LiO₆RbTa₂ (No. 65) (on the lattice of KLiTa2O6) was studied in HSE06@PBE, where its computed bandgap equals 4.01 eV.
When Si0.5Ge0.5 (alloy, amorphous) is measured, the optical gap is 1.45 eV (film, hydrogenated a-Si,Ge:H, about 50 at.% Ge, glow discharge, Tauc plot). Within GFN1-xTB (tight binding), SiGe (Pmm2) (-1.5% biaxial strain in the (001) plane) is found to have a computed bandgap of 0.00 eV.
When InN (P63mc) at ambient pressure is measured, the band gap is 0.7 eV (approximate). Within LDA, rock-salt indium(III) nitride (No. 225) (at 10 GPa) is found to have a computed bandgap of 0.34 eV.
InN₂Sc (No. 123) (at 4.5 GPa) was studied in HSEsol, where its computed bandgap equals 1.53 eV.
Within r²SCAN+SOC, HfN₃Ti₂ (No. 10) is found to have a computed bandgap of 0.00 eV.
In experiments on unstrained CsPbBr2Cl (alloy, Pnma), the band gap is 2.59 eV. Within r2SCAN, CsPbBr2Cl (P4/mmm) (-1.6% biaxial strain in the (100) plane) is found to have a computed bandgap of 1.88 eV.
KLiMn3S6 (C2) (at 12 GPa) was studied in PBEsol (remark: doubtful), where its computed bandgap equals 0.00 eV.
LuZr (No. 8) was studied in PBEsol, where its computed bandgap equals 0.00 eV.
Within PBE+D3(BJ), cristobalite-type boron arsenate is found to have a computed bandgap of 4.20 eV.
HfS₄W (No. 187) (+0.8% biaxial strain in the (0001) plane) was studied in rSCAN, where its computed bandgap equals 0.00 eV.
A 2D sheet of BrINi was studied in PBE, where its computed bandgap equals 0.28 eV.
TiSnS2Se2 (Cm) was studied in PBE, where its computed bandgap equals 0.00 eV.
Within PBE, AlIn2GaN4 (Cm) is found to have a computed bandgap of 0.74 eV.
Al₂LuO₆Y (No. 164) (+2% biaxial strain in the (10-10) plane, other dimensions held) was studied in PBE0@PBE, where its computed bandgap equals 5.89 eV.
Within PBE+D3(BJ), InGaSeTe (P-6m2) (at 2 GPa) is found to have a computed bandgap of 0.00 eV.
GeNi₄Pt (No. 187) was studied in PBEsol, where its computed bandgap equals 0.00 eV.
When unstrained SnSe2 (CdI2 type, P-3m1) is measured, the band gap is 1.03 eV (single crystal, 77 K, indirect, forbidden transitions, phonon energy ignored, optical absorption edge). 1T-tin(IV) selenide (+1.5% uniaxial strain along [11-20]) was studied in GW (G0W0 from PBE), where its computed bandgap equals 0.57 eV.
Within HSEsol, W3MoSe8 (Pmm2) (+1.5% biaxial strain in the (010) plane) is found to have a computed bandgap of 1.25 eV.
Within WC, CN₃Nb₄ (No. 156) (-2.25% biaxial strain in the (0001) plane) is found to have a computed bandgap of 0.00 eV.
Within PBEsol, Pd₃Sc (No. 221) (on the lattice of ScAl3) is found to have a computed bandgap of 0.00 eV.
Within PBEsol0, B20 cobalt monosilicide (+1% biaxial strain in the (001) plane) is found to have a computed bandgap of 0.80 eV.
As measured, SiC (P63mc) has a band gap of 3.33 eV (optical). Within PBE+D3(BJ), 2H-carborundum (started as wurtzite) is found to have a computed bandgap of 2.37 eV.
Within LDA, GaRhZr₂ (No. 47) is found to have a computed bandgap of 0.00 eV.
Within GFN1-xTB (tight binding), a 2D sheet of platinum(IV) selenide (-0.5% uniaxial strain in its plane, at right angles to a shortest lattice vector) is found to have a computed bandgap of 0.98 eV.
Within PBE, GdCuSb (P63/mmc) is found to have a computed bandgap of 0.00 eV.
Al₄Ir₃ (No. 12) was studied in PBE+rVV10L, where its computed bandgap equals 0.00 eV.
Within PBEsol, Cu₈NiPt₃ (No. 47) (-0.75% uniaxial strain along [100]) is found to have a computed bandgap of 0.00 eV.
Within PBE0@PBE, Mg₂N₄SiSn (No. 5) (+2.4% biaxial strain in the (001) plane) is found to have a computed bandgap of 3.81 eV.
As measured, KI (Fm-3m) has a band gap of 6.1 eV. potassium iodide (No. 225) was studied in PBEsol+D3(BJ), where its computed bandgap equals 4.04 eV.
Within PBE, PtMoTe4 (P-6m2) (+1% biaxial strain in the (0001) plane) is found to have a computed bandgap of 0.00 eV.
Within optB88-vdW+U, As₂BiCl₂V (No. 6) is found to have a computed bandgap of 0.00 eV.
In experiments on InPS4 (I-4), the band gap is 3.44 eV. Within PBE0@PBE, InPS4 (I-4) is found to have a computed bandgap of 4.11 eV.